We ran rev-vdW-DF2 on W3MoTe8 [P-6m2] (-3% biaxial strain in the (0001) plane) and found that its out-of-plane strain normal to (0001) is 1.551 %.
When rhombohedral YBiCr2O6 [R3, #146] ((0001) biaxial strain, ε∥ = +3.6%, ε⊥ = 0) is calculated with WC, the largest local spin magnetic moment μ_spin is 2.897 Bohr magnetons.
We ran PBEsol on La2ZnZrO6 [Fm-3m] and found that its calculated minimum direct band gap is 2.184 eV.
We ran r2SCAN on Ru [Im-3m] and found that its atomic volume is 14 Å3/atom. As measured, Ru (P63/mmc) has a volume of 13.57 Å³/atom (diffraction).
We ran LDA on orthorhombic MnNi2Cu [Cmmm, #65] and found that its total magnetic moment per atom is 0.0 Bohr magnetons per atom.
When Heusler LuCu2In [Fm-3m, #225] (at 15 GPa) is calculated with PBE, the atomic volume is 16 Å3/atom. Experimentally, LuCu2In (Fm-3m) at ambient pressure has a volume of 17.24 Å³/atom (diffraction).
When tetragonal Cu2HgSnO4 [I-42m, #121] is calculated with PBEsol, the atomic volume is 14 Å3/atom.
When tetragonal Na3In2F5 [I4/mmm, #139] is calculated with SevenNet-l3i5 (machine-learned potential), the lowest ω_opt(Γ) (< 0 if imaginary) is -77.33 1/cm.
When ZnNiPCl [I-4m2] (at 1.5 GPa) is calculated with r2SCAN, the mean density of states in a window of roughly ±0.2 eV centred on EF is 0.531 states/eV per atom.
We ran WC on rhombohedral ordered Cd0.5Hg0.5S [R3m, #160] (ε_[11-20] = +1%, uniaxial) (remark: without LO-TO splitting) and found that its highest phonon wavenumber at q = 0 (without LO–TO splitting) is 310 1/cm.
We ran PBE on HfZr2TiO8 [Pm] (-1.5% biaxial strain in the (001) plane) and found that its calculated minimum direct band gap is 3.416 eV.
We ran r2SCAN on WMo7N8 [P-6m2] (-1% uniaxial strain along [1-100]) and found that its calculated band gap Eg is 0.0 eV.
We ran MACE-MPA-0 (machine-learned potential) on Sc4GeO8 [C2/m] and found that its lowest ω_opt(Γ) (< 0 if imaginary) is 96.02 1/cm.
We ran PBEsol on cubic RuRhGa2 [Fm-3m, #225] (fixed RuCoGa2 cell) and found that its nearest-neighbor distance averaged over all atoms is 2.532 Å and its average distance from the Rh site to its 8 nearest neighbors is 2.532 Å.
When tetragonal ordered Mg0.75Zn0.25O [P4/mmm, #123] (ε_[001] = -2.4%, uniaxial) is calculated with HSE06@PBE, the calculated band gap Eg is 4.5 eV.
When trigonal ordered Ge0.75Si0.25 [P3m1, #156] is calculated with HSE06@PBE, the calculated band gap Eg is 0.8 eV.
We ran PBEsol on orthorhombic BC2As [Pmm2, #25] and found that its lowest ω_opt(Γ) (< 0 if imaginary) is 335.2 1/cm.
When monoclinic ordered ZnS0.75Se0.25 [Pm, #6] is calculated with PBEsol, the density is 4.538 g/cm^3, the nearest-neighbor distance averaged over all atoms is 2.334 Å, the unit-cell edge length a is 9.135 Å, the lattice constant b is 3.831 Å, the length of lattice vector c is 9.144 Å and the lattice parameter β (conventional cell) is 93.03 °.
When Cd2Mn2SeTe3 [P3m1] (+0.5% uniaxial strain along [1-100]) is calculated with PBE, the unit-cell edge length a is 4.169 Å, the length of lattice vector c is 13.66 Å, the density is 6.456 g/cm^3, the nearest-neighbor distance averaged over all atoms is 2.889 Å, the shortest Mn–neighbor distance in the first coordination shell is 2.778 Å and the maximum first-shell bond length around manganese is 3.510 Å.
We ran rev-vdW-DF2 on trigonal ordered MoSe0.5Te1.5 [P3m1, #156] (under biaxial strain of -0.5% in the (0001) plane) and found that its strain energy per atom is 0.683 meV/atom and its average in-plane stress (σxx + σyy)/2 (tensile > 0) is -0.858 GPa.
When monoclinic MoReTe4 [C2/m, #12] (ε_[010] = +1.2%, uniaxial) is calculated with rev-vdW-DF2, the mean density of states in a window of roughly ±0.4 eV centred on EF is 0.408 states/eV per atom and the uniaxial stress σ (positive in tension) is 0.920 GPa.
We ran PBEsol on trigonal TaWMoC3 [P3m1, #156] and found that its E_f is -0.1 eV/atom.
When wurtzite CuCl [P63mc] (+1.5% biaxial strain in the (0001) plane) is calculated with PET-OMat-S (machine-learned potential), the lowest ω_opt(Γ) (< 0 if imaginary) is 35.28 1/cm.
When tetragonal Cs2LiLaCl6 [P4/mmm, #123] (under biaxial strain of -1% in the (001) plane) is calculated with TPSS, the calculated minimum direct band gap is 3.763 eV.